DFT results

- Zr7TiCo4 in P1, middle pair: EAM (force field) (remark: doubtful: it relaxed to a cell whose proportions differ from the given one's by over 8%) pair interaction energy (negative = attractive) 0.038 eV
- ordered Al0.625Ga0.375P0.25Sb0.75 in No. 6: LDA (remark: doubtful: it includes the strain energy of another functional's geometry) ΔE_mix vs. R3m Ga4PSb3 and R3m Al4PSb3 9.843 meV atom⁻¹
- Cu2ZnSnSe4 in I-42m, Bi substituting for Cu, 1 in 10: LDA (remark: doubtful: it includes the strain energy of another functional's geometry) substitution energy E_sub 1.8 eV
- Al2O3 in No. 6, neutral O vacancy (site 3 of 9), Al-rich limit, 30-atom supercell: LDA (remark: doubtful: it includes the strain energy of another functional's geometry) formation energy 1.5 eV
- Rb2Pt3Se4 in No. 69, Se-site Cl, 6.25% Cl-doped: HSE06 computed width of the largest electronic gap close to E_F 1.123 eV, computed E_LUMO − E_HOMO 0.000 eV
- C3Se2Cl4 in No. 11, neutral Cl vacancy (site 3 of 3), 36-atom supercell, referenced to the pure elements: SevenNet-0+D3(BJ) (machine-learned potential) formation energy 2.6 eV
- Ta4Pd in No. 69, (010) face, 4.5 Å thick: EAM (force field) surface formation energy 1.8 J m⁻²
- AgCN4H4 in No. 2: B3PW91 computed width of the largest electronic gap close to E_F 4.396 eV, computed E_LUMO − E_HOMO 4.396 eV
- SrGeF6 in No. 148, neutral F self-interstitial, 32-atom supercell, referenced to the pure elements: r2SCAN formation energy 0.6 eV
- LaInOSe2 in No. 39, (110) face, 7.9 Å thick: HSE06 ionization potential (IP) 5.9 eV
- La8AuZn2 in No. 12, (010) face, 7.8 Å thick: PBEsol surface formation energy 0.9 J m⁻²
- Au8Ga3Sn2 in No. 12: r2SCAN density of electronic states g(E) within roughly 0.4 eV on either side of the Fermi level 0.297 states/eV per atom
- NbMo4 in Fmmm, (010) surface, 9.0 Å film: HSE06 work function 4.6 eV
- La2Au4Al3Si in No. 115, Au-site Zn (site 1 of 3), substituted fraction x = 1/16: PBEsol substitution energy E_sub 0.6 eV
- Au3GaSn in No. 11, (100) face, 10.9 Å thick: LDA work function 4.8 eV
- lithium azide (LiN3) in No. 12, (010) face, 9.9 Å thick: PET-OMat-S (machine-learned potential) surface formation energy 0.1 J m⁻²
- Pt2AuAg8 in No. 12, (001) face, 6.1 Å thick: r2SCAN mean nearest-neighbour distance 2.772 Å, slab thickness between the outermost nuclei 5.412 Å, shortest nearest-neighbor distance 2.738 Å
- L12 CoPt3, (111) face, 4.4 Å thick: MEAM (force field) surface formation energy 1.8 J m⁻²
- wolframite-type MgMoO4, Mo-site Pb, substituted fraction x = 1/4: HSE06 (remark: doubtful) computed width of the largest electronic gap close to E_F 2.069 eV [expt.: undoped MgMoO4 (C2/m): band gap = 4.97 eV (single crystal, optical absorption edge)]
- Ti2WCr3 in No. 123: r2SCAN elastic stiffness coefficient c13 98.06 GPa, elastic stiffness coefficient c33 233.1 GPa, elastic stiffness coefficient c44 57.59 GPa, largest on-site spin moment 2.348 μB, Voigt-Reuss-Hill Poisson ratio ν_VRH 0.312, v_L (polycrystal) 5.380 km/s
- Sc3Pd2Cu in P-3m1: PBEsol computed E_gap 0.0 eV
- 2H-BaNiO3: DD-r²SCANH computed width of the largest electronic gap close to E_F 3.595 eV, computed E_LUMO − E_HOMO 3.595 eV
- ordered Rb0.25K0.75Na0.5Li0.5Te in No. 42: PBEsol V/N 32 Å³/atom
- Ba2CuP2O8, (001) film, thickness t ≈ 13 Å: PBEsol (remark: not the ground state) ionization potential (IP) 5.0 eV
- ordered Ga0.5Al0.5Te0.25Se0.25S0.5 in No. 6: rev-vdW-DF2 computed E_gap 1.1 eV
- Ti4C2GeSn in P-6m2, Mg substituting for Sn, 1 in 4: r²SCAN+SOC density of electronic states g(E) within roughly 0.4 eV on either side of the Fermi level 0.393 states/eV per atom
- Mn2Al3Si2 in No. 8, (010) face, 7.5 Å thick: PBEsol density of electronic states g(E) within roughly 0.2 eV on either side of the Fermi level 0.412 states/eV per atom, DOS spin polarization near E_F -44.72 %, largest on-site spin moment 2.315 μB
- CaPtAl, (100) film, ≈7 Å thick, Al → Si substitution at the outermost Al sites: SOGGA work function 4.1 eV
- YPd3Au4 in Immm, (100) surface, 5.9 Å film: r2SCAN work function 4.6 eV
- CaPtP in Pmc21, (110) surface, 11.5 Å film: TM (remark: doubtful: it includes the strain energy of another functional's geometry) surface formation energy 1.5 J m⁻²
- 1T-TiS2, Ti-site Zr, substituted fraction x = 1/9: rVV10 substitution energy E_sub -0.6 eV
- Y2Pt6P in No. 166, (10-11) face, 14.0 Å thick: HSE06 work function 4.1 eV